First-principles data

Formula & Symmetry & System & Method & Remark & Result & measured \\
\hline
HfGe2 & Cmcm & +0.5% biaxial strain in the (001) plane & r²SCAN & - & longest distance from Ge to its first shell of neighbours 2.875 Å; strain normal to the (001) plane -0.331 % & - \\
MgGeAs$_{2}$ & Pna2$_{1}$ & - & PET-OMat-S (machine-learned potential) & - & formation energy -0.3 eV per atom & - \\
Mg$_{5}$ZnO$_{6}$ & Cmmm & - & HSE06@PBE & - & calculated band gap 4.5 eV & - \\
Rb$_{2}$KAsF$_{6}$ & Fm$\bar{3}$m & on the lattice of Rb2KInF6 & AM05 & - & hole mass (harmonic mean over directions) 2.059 m_e & - \\
Al$_{2}$Se$_{2}$Te & R3m & - & PBE+D3(BJ) & - & volume 23 Å³ per atom & - \\
Hf$_{2}$Au & I4/mmm & +4.5% biaxial strain in the (001) plane & WC & - & volume 20 Å³ per atom & unstrained Hf2Au (I4/mmm): volume 20.19 Å³/atom (diffraction) \\
ZrNbSi$_{2}$ & Pmc2$_{1}$ & - & MACE-MPA-0 (machine-learned potential) & without LO-TO splitting & highest zone-center phonon frequency 385 cm⁻¹ & - \\
D019 Ti3Ga & P63/mmc & +1.5% uniaxial strain along [11-20] & HSEsol & - & calculated band gap 0.0 eV & - \\